When Co3Ni2Si10 in C2/m is calculated with DFT (LDA), the volume per atom is 12.3 Å^3/atom.
When 3R-molybdenum diselenide is calculated with vdW-DF-C09, the volume per atom is 20.3 Å^3/atom.
We ran DFT-r2SCAN on GaBAl2As2Sb2 in Cm and found that its volume per atom is 23.1 Å^3/atom.
When Al2AsBi in P3m1 is calculated with MACE-MPA-0 (machine-learned potential), the volume per atom is 27.9 Å^3/atom.
We ran SevenNet-l3i5 (machine-learned potential) on Pb3Si3N8 in P-6 and found that its volume per atom is 14.3 Å^3/atom.
We ran PET-OMat-S (machine-learned potential) on MgCd2Zn3O6 in Cm and found that its volume per atom is 13.8 Å^3/atom.
Experimentally, VN (Fm-3m) has a volume of 8.79 Å³/atom (diffraction). We ran DFT (LDA) on VN in Fm-3m and found that its volume per atom is 8.3 Å^3/atom.
We ran DFT-PBEsol on YScInN3 in C2/m and found that its volume per atom is 12.7 Å^3/atom.
We ran MACE-MPA-0 (machine-learned potential) on GeSnO2 in Cm (remark: doubtful: it relaxed to a cell whose proportions differ from the given one's by over 8%) and found that its volume per atom is 17.9 Å^3/atom.
When CdZnSn2O6 in R3 is calculated with DFT-r2SCAN, the volume per atom is 12.2 Å^3/atom.
Measurements on AgBiS2 (P-3m1) find a volume of 22.79 Å³/atom (diffraction). When AgBiS2 in R-3m is calculated with DFT-PBE, the volume per atom is 22.6 Å^3/atom.
When FeCo2Ni in I-4m2 is calculated with EAM (force field), the volume per atom is 11.2 Å^3/atom.
We ran DFT-PBE on PZT 50/50 in Pmm2 and found that its volume per atom is 14.4 Å^3/atom.
Experimentally, CuZn (Pm-3m) has a volume of 12.77 Å³/atom (diffraction). When β-brass (CuZn) is calculated with DFT-PBEsol, the volume per atom is 12.2 Å^3/atom.
When Sr3Ca3Au2Zn2 in Amm2 is calculated with DFT-PBEsol, the volume per atom is 29.5 Å^3/atom.
Measurements on TiO2 (I41/amd) find a volume of 11.37 Å³/atom (298 K, diffraction). When anatase titanium dioxide is calculated with DFT-PBEsol, the volume per atom is 11.3 Å^3/atom.
When ordered Zr0.25Ti0.75O2 in I-42m is calculated with rigid-ion Morse (force field), the volume per atom is 11.3 Å^3/atom.
We ran DFT-PBEsol on Pb4Al2TaNbO12 in I4/mmm and found that its volume per atom is 12.1 Å^3/atom.
In the lab, Si3N4 (P63/m) shows a volume of 10.39 Å³/atom (200 K, diffraction). We ran non-SCC DFTB (tight binding) on beta-silicon nitride and found that its volume per atom is 10.5 Å^3/atom.
In experiments on ZrO2 (P42/nmc), the volume is 11.16 Å³/atom (diffraction). We ran DFT-r2SCAN on tetragonal zirconia and found that its volume per atom is 11.3 Å^3/atom.
In the lab, AlCu (C2/m) shows a volume of 14.03 Å³/atom (diffraction). We ran PET-OMAD-S (machine-learned potential) on AlCu in P-6m2 and found that its volume per atom is 13.2 Å^3/atom.
When Mn3Fe3SbP2 in P-6 is calculated with MACE-MPA-0 (machine-learned potential), the volume per atom is 12.5 Å^3/atom.
When WIrO4 in Cmmm is calculated with DFT-PBE, the volume per atom is 11.3 Å^3/atom.
We ran DFT-PBE on CoNiAsP in Pmm2 and found that its volume per atom is 13.2 Å^3/atom.